LaBiO4 (space group C2/c); TM (remark: doubtful); hole eff. mass (directional harmonic avg.) 2.259 m₀
Ti4ZnInN2 (space group P-6m2); r2SCAN+rVV10+SOC; volume per atom 14 Å^3/atom
SrPb3Se4 (space group Cmmm); PET-OMat-S (machine-learned potential); GH 24.30 GPa; VRH-averaged elastic modulus E 61.79 GPa; Hill-averaged Poisson ratio 0.272; longitudinal wave velocity of the polycrystalline aggregate 3.328 km s⁻¹; aggregate shear-wave velocity VS 1.864 km s⁻¹; Debye temperature (elastic) 197.8 K
BF2 (space group P2_1/c); DFT-LDA; volume per atom 12 Å^3/atom [lab value: volume = 14.07 Å³/atom (diffraction)]